[HSE] ZnHgSeS (Cc), -1.2% uniaxial strain parallel to [010] (remark: without LO-TO splitting): highest-frequency Γ mode without LO–TO splitting = 300 cm^-1
[GGA-PBEsol] KTlO2 (P-3m1) (remark: without LO-TO splitting): highest-frequency Γ mode without LO–TO splitting = 415 cm^-1
[PET-OMAD-S (machine-learned potential)] LiZrSi (P-6m2) (remark: without LO-TO splitting): highest-frequency Γ mode without LO–TO splitting = 553 cm^-1
[GFN1-xTB (tight binding)] laitakarite (Bi4Se2S), 4.5 GPa (remark: without LO-TO splitting): highest-frequency Γ mode without LO–TO splitting = 294 cm^-1
[SevenNet-0 (machine-learned potential)] CdAgLaSb2 (P3m1), shear strain of +1.5% between the [11-20] and [1-100] directions (remark: without LO-TO splitting): highest-frequency Γ mode without LO–TO splitting = 135 cm^-1
[r²SCAN+D3(BJ)] ZnYNS (R-3m) (remark: without LO-TO splitting): highest-frequency Γ mode without LO–TO splitting = 474 cm^-1
[GGA-PBEsol] Zn5S4Te (R3m), 4.5 GPa (remark: without LO-TO splitting): highest-frequency Γ mode without LO–TO splitting = 363 cm^-1
[HSE] WV2C2 (R3m) (remark: without LO-TO splitting): highest-frequency Γ mode without LO–TO splitting = 733 cm^-1
[HSE] chalcopyrite copper aluminum sulfide, +3% (110) biaxial strain (remark: without LO-TO splitting): highest-frequency Γ mode without LO–TO splitting = 425 cm^-1; vs lab value: unstrained CuAlS2 (I-42d): highest zone-centre phonon 446 cm⁻¹ (single crystal, 300 K, Raman scattering)
[HSE] Cd3Ir2 (P-3m1), using the Ir2In3 cell parameters (remark: without LO-TO splitting): highest-frequency Γ mode without LO–TO splitting = 218 cm^-1
[GGA-PBEsol] ZnPt2ScLa (I-4m2), -1.5% (001) biaxial strain (remark: without LO-TO splitting): highest-frequency Γ mode without LO–TO splitting = 249 cm^-1
[r²SCAN] Al3InSb4 (I-42m), (100) in-plane biaxial strain of +2%, no out-of-plane cell relaxation (remark: without LO-TO splitting): highest-frequency Γ mode without LO–TO splitting = 313 cm^-1
[EAM (force field)] AlCu2Ni (I4/mmm) (remark: doubtful: it relaxed to a cell whose proportions differ from the given one's by over 8%; without LO-TO splitting): highest-frequency Γ mode without LO–TO splitting = 304 cm^-1
[GGA-PBEsol] Ni2SrSi2N (I4/mmm), +2% uniaxial strain parallel to [100] (remark: without LO-TO splitting): highest-frequency Γ mode without LO–TO splitting = 946 cm^-1
[PET-OMat-S (machine-learned potential)] Nb6CN5 (P-3m1) (remark: without LO-TO splitting): highest-frequency Γ mode without LO–TO splitting = 675 cm^-1
[GGA-PBEsol] SnCaF6 (Fm-3m) (remark: without LO-TO splitting): highest-frequency Γ mode without LO–TO splitting = 612 cm^-1
[GGA-PBEsol] SnPb2Mg2S5 (R3m), 4 GPa (remark: without LO-TO splitting): highest-frequency Γ mode without LO–TO splitting = 332 cm^-1
[GGA-PBEsol] YScO4 (Cm), -1% biaxial strain in the (010) plane (remark: without LO-TO splitting): highest-frequency Γ mode without LO–TO splitting = 899 cm^-1
[PET-OMat-S (machine-learned potential)] CuS (cupric sulfide) (P63mc), -1.2% (0001) biaxial strain (remark: without LO-TO splitting): highest-frequency Γ mode without LO–TO splitting = 322 cm^-1; vs lab value: CuS (hexagonal covellite, P63/mmc): highest zone-centre phonon 474.6 cm⁻¹ (powder, nanostructure, Raman spectroscopy)
[r²SCAN] Hf4CuGa (I422) (remark: without LO-TO splitting): highest-frequency Γ mode without LO–TO splitting = 267 cm^-1
[MACE-MPA-0 (machine-learned potential)] BiIn4 (P-3m1), -1.6% uniaxial strain parallel to [1-100] (remark: without LO-TO splitting): highest-frequency Γ mode without LO–TO splitting = 89 cm^-1
[PET-OMAD-S (machine-learned potential)] α-NaFeO2-type HfSrN2 (R-3m) (remark: without LO-TO splitting): highest-frequency Γ mode without LO–TO splitting = 605 cm^-1
[DFT-LDA] ZrY2N3 (P-3m1) (remark: without LO-TO splitting): highest-frequency Γ mode without LO–TO splitting = 523 cm^-1
[HSE] Sc3GaN3As (P3m1) (remark: without LO-TO splitting): highest-frequency Γ mode without LO–TO splitting = 663 cm^-1